DFT results

(110)-oriented Al5CoCu2Ni2 surface [No. 99], 6.1 Å film
functional: HSE06
remark: doubtful
vacuum work function: 4.78 eV

Mo3Si4Ti2 [No. 14]
functional: PET-OMAD-S (machine-learned potential)
Hill-averaged shear modulus GH: 83.41 GPa
polycrystalline Young's modulus (Hill): 217.4 GPa
VRH Poisson's ratio: 0.303
speed of sound (longitudinal, polycrystalline): 6.836 km s⁻¹
aggregate shear-wave velocity VS: 3.634 km s⁻¹
θD from the mean sound velocity: 495.9 K

(10-10)-oriented MoO2Sc surface [No. 166], 4.4 Å film
functional: PBEsol
mean nearest-neighbour distance: 1.955 Å
film thickness (nucleus to nucleus): 4.394 Å
shortest interatomic contact: 1.800 Å

As2S2Se2Sr [No. 1]
functional: PBEsol
electron effective mass m*: 0.27 m0

NRhTi2 [No. 166], C(N), 1 in 7
functional: HSE06
mean density of states in a window of roughly ±0.4 eV centred on EF: 0.509 states/eV per atom

CuGe2La2Pd [No. 187], neutral Pd(i), 24-atom cell
functional: PBEsol
mean density of states in a window of roughly ±0.4 eV centred on EF: 0.575 states/eV per atom

GeI2 [No. 166]
functional: DD-r2SCANH
calculated widest gap in the density of states around EF: 2.853 eV
calculated energy of the lowest unoccupied state relative to the highest occupied state: 2.853 eV
experiment: GeI2 (P-3m1): band gap 2.59 eV (optical measurement)

GdLa5Mg2Pt [No. 38]
functional: PET-OMat-S (machine-learned potential)
Hill-averaged shear modulus GH: 15.35 GPa
polycrystalline Young's modulus (Hill): 39.11 GPa
highest zone-center phonon frequency of the computed cell: 187.9 cm⁻¹
VRH Poisson's ratio: 0.274
speed of sound (longitudinal, polycrystalline): 2.790 km s⁻¹
aggregate shear-wave velocity VS: 1.558 km s⁻¹

Rh2Sc7Se2 [No. 44]
functional: PBEsol
formation energy per atom: -1.02 eV atom⁻¹

Al3Cr2 [No. 213]
functional: HSE06
remark: doubtful: it includes the strain energy of another functional's geometry
formation energy per atom: 0.30 eV atom⁻¹
experiment: Cr0.4Al0.6 (alloy): formation enthalpy -3.6 kcal/mol, or -0.156 eV/atom

CoAg3C6N6 [P-31m], neutral Ag vacancy, 32-atom cell
functional: LDA
total magnetic moment per cell: 0.993 μ_B
largest local spin magnetic moment μ_spin: 0.229 μ_B

Cs3H2F [Immm]
functional: HSE06
K0: 13 GPa

chalcopyrite ZnSiP2 [I-42d], Ir substituting for Si, 1 in 10
functional: HISS
remark: doubtful
calculated widest gap in the density of states around EF: 0.735 eV
experiment: undoped ZnSiP2 (chalcopyrite, I-42d): band gap 2.17 eV

CdGa2O4 [No. 40], N(O) (site 1 of 3), 1 in 24
functional: DD-RSH-CAM
calculated widest gap in the density of states around EF: 3.934 eV
calculated energy of the lowest unoccupied state relative to the highest occupied state: 3.934 eV
total magnetic moment per cell: 1 μ_B
largest local spin magnetic moment μ_spin: 0.677 μ_B
experiment: undoped CdGa2O4 (Fd-3m): band gap 3.5 eV (powder, diffuse reflectance)

ordered Hf0.4Zr0.6C [No. 12]
functional: r2SCAN
unit-cell parameter a: 10.98 Å
cell parameter along the b axis: 3.312 Å
unit-cell parameter c: 8.111 Å
ρ: 8.934 g/cm^3
mean nearest-neighbour distance: 2.331 Å
lattice angle β of the conventional cell: 119.5 degrees

AgBaBiSe3 [No. 11]
functional: r2SCAN
remark: doubtful
harmonic mean of the directional hole effective masses: 0.968 m0